Calculated properties

Stillinger-Weber (force field) predicts that ordered Hg0.5Zn0.5Se in P3m1, no. 156 has an average volume per atom of 25 Å³/atom.

HSE06 gives a 2D form of ordered W0.5Mo0.5O3 a calculated bandgap of 1.1 eV.

PBEsol gives S1 Te2 Y2 in P-6m2, no. 187 (remark: doubtful: it includes the strain energy of another functional's geometry) an enthalpy of formation of -1.5 eV atom⁻¹.

r2SCAN predicts that Ruddlesden-Popper Sr2SnO4 in I4/mmm has an average volume per atom of 15 Å³/atom.

vdW-DF-cx gives N6 Sc5 Y1 in P4/mmm, no. 123 (remark: doubtful: differences from other cells or methods may come from unequal k-meshes, smearings or other settings) a lowest Γ-point phonon frequency excluding acoustic modes (imaginary reported as negative) of 120.8 cm⁻¹.

RPBE gives ordered Ga0.5Al0.5Sb in P-4m2, no. 115 a lowest Γ-point phonon frequency excluding acoustic modes (imaginary reported as negative) of 61.29 cm⁻¹.

r2SCAN+D3(BJ) predicts that AgNO2 in Imm2 (-1.2% uniaxial strain along [100]) has an electron band mass of 1.61 m₀.

PBEsol predicts that Hf4Si3Ge in P2/m (remark: doubtful: it includes the strain energy of another functional's geometry) has an enthalpy of formation of -0.5 eV atom⁻¹.

GW (G₀W₀@PBE) gives O6 Pb2 Sn1 Ti1 in P4mm, no. 99 a calculated minimum vertical band gap of 3.807 eV.

PBEsol predicts that ordered Mg0.5Hg0.5Se5 in C2/m, no. 12 has a mass per unit volume of 5.766 g/cm³, a mean distance to the closest neighbouring atom of 2.509 Å, a length of lattice vector a of 9.791 Å, a b-axis lattice constant of 7.319 Å, a lattice constant c of 8.456 Å and a lattice angle β of the conventional cell of 105.3 deg.

PET-OMat-S (machine-learned potential) predicts that Ga3 Hf3 In2 in P-6m2, no. 187 has a G_VRH of 34.39 GPa, a Hill-averaged Young's modulus of 90.23 GPa, a C11 of 114.0 GPa, a C12 of 61.84 GPa, a C13 of 54.87 GPa and a C33 of 151.9 GPa.

PET-OMAD-S (machine-learned potential) predicts that In3Ag5O4 in Cm (at 10 GPa) has an average volume per atom of 16 Å³/atom.

revTPSS gives cubic SrTiO3 in Pm-3m an average volume per atom of 12 Å³/atom. Measurements on it find a volume of 11.91 Å³/atom (diffraction).

PBE gives N3 Ti1 Zr2 in C2/m, no. 12 (-1.6% uniaxial strain along [010]) a length of lattice vector a of 16.59 Å, a b-axis lattice constant of 3.128 Å, a lattice constant c of 5.518 Å, a mass per unit volume of 6.703 g/cm³, a mean distance to the closest neighbouring atom of 2.211 Å and a distance from nitrogen to the closest atom in its first coordination shell of 2.161 Å.

PBE predicts that N2 V1 Zr1 in Pmmn, no. 59 has a mass per unit volume of 6.660 g/cm³, a mean distance to the closest neighbouring atom of 2.140 Å, a length of lattice vector a of 3.099 Å, a b-axis lattice constant of 4.445 Å, a lattice constant c of 6.160 Å and a V-site bond length averaged over the 6 nearest neighbours of 2.159 Å.

MACE-MPA-0 (machine-learned potential) gives ordered Ag2Sb0.25As0.75 in Amm2, no. 38 an enthalpy of formation of 0.1 eV atom⁻¹.

LDA gives Ga2 N1 Sb1 in P3m1, no. 156 (on the lattice of Ga2NAs) an electronic DOS in a window of about ±0.4 eV centered on the Fermi energy of 0.258 states/eV per atom.

r2SCAN predicts that ordered CrAl0.5Ga0.5O3 in R3, no. 146 (remark: not the ground state) has a magnetization M of 0.6 Bohr magnetons per atom.

LDA predicts that As2 Ga2 In1 P1 in P3m1, no. 156 has a G_VRH of 39.07 GPa, a Hill-averaged Young's modulus of 99.01 GPa, a C11 of 126.9 GPa, a C12 of 43.83 GPa, a C13 of 37.98 GPa and a C33 of 144.6 GPa.

WC predicts that Nb1 O8 V2 W1 in Cmm2, no. 35 has a magnetization M of 0.2 Bohr magnetons per atom.

PBEsol predicts that Se1 Te2 Zn3 in I-4m2, no. 119 (+2.4% uniaxial strain along [001], other dimensions held) (remark: doubtful) has a static dielectric constant ε_0 of 12.

PBE gives Fe1 Ni1 O6 Sr2 in P4/mmm, no. 123 (+3.38% shear strain between [001] and [100]) a mean distance to the closest neighbouring atom of 2.051 Å, a distance from nickel to the closest atom in its first coordination shell of 1.927 Å and a distance from Ni to its farthest first-shell neighbor of 1.943 Å.

PET-OMAD-S (machine-learned potential) gives ordered Sn0.25Si1.75GeC in P3m1, no. 156 an average volume per atom of 15 Å³/atom.

PBEsol gives LiAsO3 in R-3c a lowest Γ-point phonon frequency excluding acoustic modes (imaginary reported as negative) of -28.15 cm⁻¹, an average ε_∞ of 3.886, a n_∞ (orientational average) of 1.971 and an optical birefringence (extraordinary minus ordinary) of -0.144.